DFT results

When a (1 1 0)-oriented tetragonal InSI surface [I4$_1$/a, no. 88] is calculated with r2SCAN, the E$_{surf}$ is 0.03 J/m^2.
We ran r2SCAN on orthorhombic Ag$_2$CdGeS$_4$ [Pna2$_1$, no. 33] and found that its mass density is 4.76 g/cm^3, its energy above the lowest-energy combination of other phases is -14 meV per atom and its cohesive energy E$_c$ is 3.26 eV per atom. In experiments on it, the density is 4.827 g/cm³ (orthorhombic, Pna2_1, X-ray density).
When corundum-type In2O3 [R-3c] is calculated with r2SCANh (remark: without LO-TO splitting), the highest phonon wavenumber at q = 0 (without LO–TO splitting) is 626 cm-1. In experiments on it, the highest zone-centre phonon is 590.3 cm⁻¹ (powder, room-temperature Raman scattering).
We ran r2SCANh on orthorhombic Al$_5$As$_3$Se$_3$ [Pmm2, no. 25] (remark: without LO-TO splitting) and found that its highest phonon wavenumber at q = 0 (without LO–TO splitting) is 430 cm-1.
We ran r2SCAN on orthorhombic Li$_2$GeTe$_3$ [Cmc2$_1$, no. 36] and found that its modulus of rigidity (G) is 9 GPa and its Young's modulus is 25 GPa.
When trigonal La$_3$Ag$_2$Tl [P-3m1, no. 164] is calculated with r2SCAN, the width of the hyperbolic energy window is 0.00 eV, the chroma √(a*² + b*²) is 9, the CIE L* is 80, the red–green coordinate a* is -7, the yellowness (b*) is 7 and the lowest plasma energy ħω_p over all polarisations is 2.59 eV.
We ran r2SCAN on hexagonal Y$_{10}$Ge$_3$Bi$_3$ [P-62m, no. 189] and found that its incompressibility is 68 GPa.
When tetragonal Ga$_4$SnSb$_2$Se [I-42m, no. 121] is calculated with r2SCAN+rVV10, the net magnetic moment μ is 0.00 μB/atom.
We ran r2SCAN with the gap of HSE06, with independent particles on orthorhombic InAl$_2$N$_3$ [Cmc2$_1$, no. 36] and found that its film k at 193 nm is 0.73 and its film n at 193 nm is 2.61.
We ran Eliashberg theory (on r2SCAN's linear response, with PBEsol's spin-orbit correction) on orthorhombic BaRhSn$_4$ [Cmcm, no. 63] and found that its Sommerfeld coefficient γ (r2SCAN, SOC-corrected where applicable) is 9.47 mJ/(mol K²), its r2SCAN superconducting critical temperature from the anisotropic Eliashberg equations with any spin–orbit coupling (SOC) correction applied is 1.9 K, its r2SCAN electron-phonon coupling constant λ including any spin-orbit correction is 0.65, its isotropic Eliashberg T$_c$ (r2SCAN, SOC-corrected where applicable) is 1.8 K, its clean-limit λ$_L$ (r2SCAN, SOC-corrected where applicable) is 63 nm and its ξ$_{clean}$ (r²SCAN, incl. spin-orbit coupling correction, if any) is 295 nm.
We ran r2SCAN on orthorhombic AcCu$_2$Al$_5$ [Immm, no. 71] and found that its mass density is 5.58 g/cm^3, its energy above the lowest-energy combination of other phases is -27 meV per atom, its cohesive energy E$_c$ is 4.04 eV per atom and its Fermi-level density of states is 0.30 per eV per atom.
When a (0 0 1)-oriented tetragonal PdIn$_4$ surface [P4/nbm, no. 125] is calculated with r2SCAN+rVV10, the E$_{surf}$ is 0.60 J/m^2.
We ran Boltzmann equation in r2SCAN, with Ga's mass set to 27 on orthorhombic Ga$_4$As$_2$O$_9$ [Pbam, no. 55] (temperature: 300, mass of: Ga, mass: 27.0) and found that its average lattice thermal conductivity at 300 K (BTE, r2SCAN) with the atomic mass of one element changed is 5.99 W/m·K, its largest eigenvalue of κ$_{lat}$ (r2SCAN, phonon BTE, T = 300 K, one element's mass altered) is 7.54 W/m·K, its lowest directional κ$_L$ at 300 K (r2SCAN, phonon BTE, mass of one element altered) is 4.94 W/m·K, its r2SCAN-BTE phonon thermal conductivity anisotropy factor (highest/lowest direction) at 300 K after changing the atomic mass of one element is 1.53, its orientationally averaged lattice thermal conductivity κ$_l$ at 300 K with monoisotopic elements and mass substitution on one species (Peierls–Boltzmann equation, r2SCAN) is 6.03 W/m·K and its r²SCAN BTE mode-averaged phonon linewidth normalized by frequency at 300 K with mass substitution on one element is 2.88 %.
We ran r2SCAN on a (11-20)-oriented rhombohedral KSr$_6$ surface [R-3, no. 148] and found that its E$_{surf}$ is 0.27 J/m^2.
When orthorhombic SrSi$_2$O$_5$ [Cmce, no. 64] is calculated with r2SCAN, averaged at 300 K, over all directions, the average effective mass of holes is 2.12 m0.
When a (1 1 0)-oriented tetragonal AgMg$_2$AlTe$_4$ surface [I-42m, no. 121] is calculated with r2SCAN+rVV10, the E$_{surf}$ is 0.46 J/m^2.
We ran r2SCAN+rVV10 on AgHgAsO4 [Fdd2, no. 43] and found that its mass density is 7.75 g/cm^3, its energy above the lowest-energy combination of other phases is 0 meV per atom, its cohesive energy E$_c$ is 3.53 eV per atom and its Fermi-level density of states is 0.02 per eV per atom.
When the (110) surface of AgCuHgGeS4 [I-4] is calculated with r2SCAN, the E$_{surf}$ is 0.47 J/m^2.
We ran Boltzmann equation in PET-MAD, on a structure that the potential relaxed and DFT didn't on cubic ordered In$_{0.75}$Al$_{0.25}$Bi [P-43m, no. 215] (temperature: 300) and found that its relative coherence contribution to the lattice thermal conductivity at 300 K (BTE, machine-learned potential) is 0.92 %, its 4-phonon scattering normalised by total scattering for heat-transporting modes at 300 K (phonon Boltzmann equation, MLFF) is 40.7 %, its phonon mean free path at which the normalized cumulative κ$_L$ reaches 0.5 (BTE with an MLFF, T = 300 K) is 627.5 nm, its lattice contribution to the a-axis thermal conductivity at 300 K (MLFF + BTE) is 10.37 W/m·K, its lattice contribution to the thermal conductivity along b at 300 K (Boltzmann transport, ML interatomic potential) is 10.37 W/m·K and its lattice thermal conductivity along [001] at 300 K obtained by solving the BTE with MLIP force constants is 10.37 W/m·K.
We ran HSE06 on Ba2HfTiO6 [P4/mmm] and found that its calculated E$_g$^dir is 3.95 eV.
When hexagonal Y$_5$Ge$_3$ [P6$_3$/mcm, no. 193] is calculated with r2SCAN, from the optical spectrum, the plasma frequency ω$_p$ of the free electrons is 1.69 eV.
When a (1 0 1)-oriented orthorhombic CoRhAs surface [Pnma, no. 62] is calculated with r2SCAN, the E$_{surf}$ is 1.22 J/m^2.
When TlNbTeO6 [Ima2] is calculated with r2SCAN, the incompressibility is 107 GPa.
When cubic ordered GaAs$_{0.75}$P$_{0.25}$ [P-43m, no. 215] is calculated with r2SCAN+rVV10, the a-axis lattice thermal conductivity at 300 K (r2SCAN, phonon BTE) is 39.45 W/m·K, the lattice contribution to the thermal conductivity along b at 300 K (Boltzmann transport, r2SCAN meta-GGA) is 39.45 W/m·K, the κ$_L$,c(300 K) from DFT (r2SCAN) + phonon BTE is 39.45 W/m·K, the MFP below which phonons contribute 50% of κ$_{lat}$ at 300 K (r²SCAN, BTE) is 377.4 nm, the average lattice thermal conductivity κ$_L$ at 300 K without isotope scattering (Boltzmann transport equation, r2SCAN) is 40.16 W/m·K and the r2SCAN BTE 4ph share of heat-carrying phonon scattering at T = 300 K is 9.0 %.
When tau-Ni$_{20}$Al$_3$B$_6$ is calculated with r2SCAN, the width of the hyperbolic energy window is 0.00 eV, the chroma √(a*² + b*²) is 9, the CIE L* is 78, the red–green coordinate a* is 0.00, the yellowness (b*) is 9 and the lowest plasma energy ħω_p over all polarisations is 2.97 eV.
We ran r2SCAN+rVV10 on trigonal ordered MoSe$_{0.5}$S$_{1.5}$ [P3m1, no. 156] and found that its κ$_L$ along the highest-κ direction at 300 K (r2SCAN, BTE) is 81.78 W/m·K.
When orthorhombic Y$_3$HgC [Imma, no. 74] is calculated with r2SCAN, the average volume per atom is 23.3 Å^3/atom.
When half-Heusler HfPdSn [F-43m] is calculated with strained cells' stresses (r2SCAN), the longitudinal modulus used as AMSET input is 222 GPa.
When trigonal Mg$_2$In$_2$Te$_5$ [P-3m1, no. 164] is calculated with rev-vdW-DF2, the average volume per atom is 32.7 Å^3/atom.
We ran rev-vdW-DF2 on tetragonal KLiTe [P4/nmm, no. 129] and found that its calculated band gap is 2.47 eV.
When monoclinic Hf$_3$SnO$_8$ [P2, no. 3] is calculated with r2SCANh, the average volume per atom is 12.1 Å^3/atom.
When monoclinic ZrNF [P2$_1$/c, no. 14] is calculated with Boltzmann equation in the hybrid HSE06, the coherence fraction κ$_C$/κ$_L$ at 300 K (HSE06, BTE) is 9.28 %, the anisotropy factor κ$_{lat}$(max)/κ$_{lat}$(min) at T = 300 K from the BTE with the HSE06 hybrid functional is 2.22, the lowest principal lattice thermal conductivity (LTC) at 300 K from an HSE06 phonon BTE calculation is 3.63 W/m·K, the average phonon linewidth-to-frequency ratio at 300 K from the Boltzmann transport equation with HSE06 is 2.60 %, the mean phonon thermal conductivity at 300 K from Boltzmann transport with the HSE06 hybrid functional is 6.07 W/m·K and the average lattice thermal conductivity at 300 K for a grain size of 20 nm (HSE06) is 4.19 W/m·K.